Calculated properties

DFT (LDA) gives AlScO3 (P63/mmc) an enthalpy of formation of -3.65 eV/atom. DFT (r2SCAN) predicts that CaCr2GeO6 (Cc) has a net magnetization of 0.60 μ_B/atom. DFT (r2SCAN) gives ZnSn2O3 (C2/m) (+3% isotropic strain within the (001) plane) a distance from Sn to its farthest first-shell neighbor of 2.227 Å and a relative change in the (001) interplanar spacing of -0.268 %. PW91 gives layered perovskite TiSr2O4 (+2% biaxial strain parallel to (110), zero out-of-plane strain) a calculated energy gap of 1.90 eV. Experimentally, unstrained TiSr2O4 (I4/mmm) has a band gap of 3.52 eV (powder, 295 K, diffuse reflectance). DFT (r2SCAN) gives NaCu4Sb2 (R-3m) a unit-cell parameter a of 4.239 Å, a cell parameter along the c axis of 25.43 Å, a mass per unit volume of 6.552 g/cm3 and an average distance from each atom to its closest neighbor of 2.648 Å. Experimentally, it has a = 4.262, c = 25.413 Å (CaCu4P2 type). DFT (PBEsol) gives AgNaCl2 (R3m) a conduction-band effective mass of 0.37 mₑ. DFT (r2SCAN) gives cubic CaF2 (+0.5% isotropic strain within the (111) plane) a calculated energy gap of 8.00 eV. As measured, unstrained CaF2 (Fm-3m) has a band gap of 12.0 eV. DFT (PBE) gives Zr2W3Si4 (C2/m) a calculated energy gap of 0.00 eV. DFT (PBE) predicts that Cr4NiMgO8 (F-43m) (+1.2% isotropic strain within the (111) plane) has a calculated energy gap of 0.00 eV. DFT (PBEsol) gives SnZn3Au3Ge (Pm) a mass per unit volume of 11.50 g/cm3, an average distance from each atom to its closest neighbor of 2.638 Å, a unit-cell parameter a of 5.305 Å, a length of lattice vector b of 4.288 Å, a cell parameter along the c axis of 6.506 Å and a cell angle beta (conventional cell) of 107.3 degrees. HSEsol gives a sheet of BN (-1.2% uniaxial strain along a shortest lattice vector) a calculated energy gap of 5.75 eV. MACE-MPA-0+D3(BJ) (machine-learned potential) gives Ca2ZrSnO6 (R3m) an enthalpy of formation of -2.88 eV/atom. DFT (r2SCAN) gives Ru3TiO8 (C2/m) (uniaxially strained by -1% along [001]) a near-Fermi-level density of states (DOS, window half-width ≈ 0.4 eV) of 0.634 states/eV per atom, a strain-induced change in total energy of 0.437 meV per atom and a σ_uniaxial (tensile > 0) of -1.123 GPa. GFN1-xTB (tight binding) gives ordered GaP0.25As0.75 (Pm) (external pressure of 2 GPa) an average volume per atom of 22.8 Å3/atom. PET-OMat-S (machine-learned potential) predicts that NbRuCo (Imma) (remark: without LO-TO splitting) has a highest Γ-point phonon frequency of 323 cm⁻¹. DFT (r2SCAN) gives Ti2CN (R-3m) an average volume per atom of 9.8 Å3/atom. DFT (r2SCAN) predicts that Ba2CdOsO6 (Fm-3m) (remark: doubtful: it includes the strain energy of another functional's geometry) has an enthalpy of formation of -2.08 eV/atom. PBE+SOC predicts that Mo3NbTa (R3m) has a calculated energy gap of 0.00 eV. RPBE predicts that Heusler ZnNi2Ge (external pressure of 6 GPa) (remark: without LO-TO splitting) has a highest Γ-point phonon frequency of 215 cm⁻¹. PET-OMAD-S (machine-learned potential) gives Cd3STe2 (P-3m1) an enthalpy of formation of -0.32 eV/atom. GFN1-xTB (tight binding) gives InGa3N3As (P3m1) an average volume per atom of 16.3 Å3/atom. GFN1-xTB (tight binding) gives ordered Ge0.1875Si0.8125 (Pm) (-1.5% isotropic strain within the (001) plane) a calculated energy gap of 0.19 eV. DFT (r2SCAN) predicts that WVO5 (I4mm) has a near-Fermi-level density of states (DOS, window half-width ≈ 0.2 eV) of 0.318 states/eV per atom. DFT (r2SCAN) gives WSiC2 (Cm) a unit-cell parameter a of 14.35 Å, a length of lattice vector b of 3.111 Å, a cell parameter along the c axis of 6.409 Å, a mass per unit volume of 8.426 g/cm3, an average distance from each atom to its closest neighbor of 1.910 Å and a cell angle beta (conventional cell) of 102.7 degrees. DFT (PBE) gives bcc W a C44 of 145.5 GPa, a Poisson's ratio (Voigt–Reuss–Hill average) of 0.289, a longitudinal wave velocity of the polycrystalline aggregate of 5.161 km s⁻¹, a transverse acoustic velocity v_T in polycrystalline form of 2.812 km s⁻¹ and an elastic-constant Debye temperature T_D of 369.7 K. Experiment gives it a C44 of 160.83 GPa (cubic, single crystal, 297 K), a Poisson's ratio of 0.28 (wire), a longitudinal speed of sound of 5.17 km/s, a transverse speed of sound of 2.9 km/s and a Debye temperature of 310 K (bcc, mean value). PBE+D3(BJ) gives AlInSe3 (Cm) a d_avg (Se site to first-shell neighbours) of 2.551 Å. MS2 predicts that BiCuBr4 (R-3m) has a calculated energy gap of 0.77 eV. DFT (PBEsol) gives TaWZr2Si4 (Pm) a near-Fermi-level density of states (DOS, window half-width ≈ 0.2 eV) of 0.589 states/eV per atom. DFT (r2SCAN) predicts that FeAgRb2F6 (I4/mmm) has a net magnetization of 0.00 μ_B/atom. PBE+D4 gives InGaN2 (P-4m2) an average volume per atom of 13.4 Å3/atom. DFT (r2SCAN) predicts that FeBaLiF6 (P-31c) has a maximum local spin moment of 4.290 μ_B. WC gives Ru2GeO (P-6m2) a near-Fermi-level density of states (DOS, window half-width ≈ 0.2 eV) of 1.036 states/eV per atom.